DFT results

TM run on W3Pt (Pm-3n), +2% biaxial strain in the (001) plane finished: average volume per atom = 16 Å3/atom
r²SCAN+D3(BJ) run on ZrSc2Pt3In3 (Amm2, orthorhombic) finished: average volume per atom = 19 Å3/atom
DFT-PBEsol run on Sc6RuTe2 (P-62m, hexagonal), -1.5% strain applied along the [1-100] axis finished: average volume per atom = 21 Å3/atom
SG4 run on Ca3Nb2O8 (R-3m) finished: average volume per atom = 14 Å3/atom
rMS-RPBEl run on AgPd2Zn (Fm-3m, cubic), initial space group: Fm-3m finished: average volume per atom = 15 Å3/atom
SevenNet-0 (machine-learned potential) run on Cu2NiMoO6 (R3, rhombohedral) finished: average volume per atom = 11 Å3/atom
DFT-PBEsol run on MnCr2Co5 (Cmmm, orthorhombic) finished: average volume per atom = 10 Å3/atom
rVV10 run on TiMoS2Se2 (P3m1) finished: average volume per atom = 21 Å3/atom
DFT (r2SCAN) run on Pb2SiS4 (P2_1/m, monoclinic) finished: average volume per atom = 25 Å3/atom; vs expt.: Pb2SiS4 (P21/c): volume 24.43 Å³/atom (diffraction)
TPSS run on RbLiWO4 (P6_3, hexagonal) finished: average volume per atom = 19 Å3/atom
DFT-PBEsol run on Pt3NiZn (Cmcm, orthorhombic), ISPIN = 1 finished: average volume per atom = 14 Å3/atom
DFT-PBEsol run on Cs2BaZn2Te4 (C2/m) finished: average volume per atom = 38 Å3/atom
SevenNet-0 (machine-learned potential) run on Ba2RuCoO6 (Fm-3m, cubic) finished: average volume per atom = 13 Å3/atom
SevenNet-0 (machine-learned potential) run on KVHFI2 (Pmmm, orthorhombic) finished: average volume per atom = 26 Å3/atom
DFT-PBEsol run on In4Al3P2As5 (R3m, rhombohedral) finished: average volume per atom = 25 Å3/atom
r²SCAN+rVV10 run on Au4In (Imma, orthorhombic) finished: average volume per atom = 18 Å3/atom
DFT (r2SCAN) run on Co3Ni5Sn4 (P3m1, trigonal) finished: average volume per atom = 14 Å3/atom
PET-OMat-S (machine-learned potential) run on NbRu5Al4 (P4/mmm, tetragonal) finished: average volume per atom = 14 Å3/atom
DFT (r2SCAN) run on Zr2GeSiO8 (I-4, tetragonal) finished: average volume per atom = 10 Å3/atom
SevenNet-l3i5 (machine-learned potential) run on ScTe2 (Immm, orthorhombic), +1.5% strain applied along the [010] axis finished: average volume per atom = 28 Å3/atom
MACE-MPA-0 (machine-learned potential) run on ilmenite NiTiO3 (R-3, rhombohedral), +2% strain applied along the [0001] axis finished: average volume per atom = 11 Å3/atom; vs expt.: unstrained NiTiO3 (R-3): volume 10.11 Å³/atom (diffraction)
rVV10 run on FePd3 (P4/mmm, tetragonal) finished: average volume per atom = 15 Å3/atom
DFT-PBEsol run on In2AlAs2Sb (P-3m1) finished: average volume per atom = 23 Å3/atom
GFN1-xTB (tight binding) run on Ge7Si2C (R3m, rhombohedral), under an applied pressure of 3 GPa finished: average volume per atom = 21 Å3/atom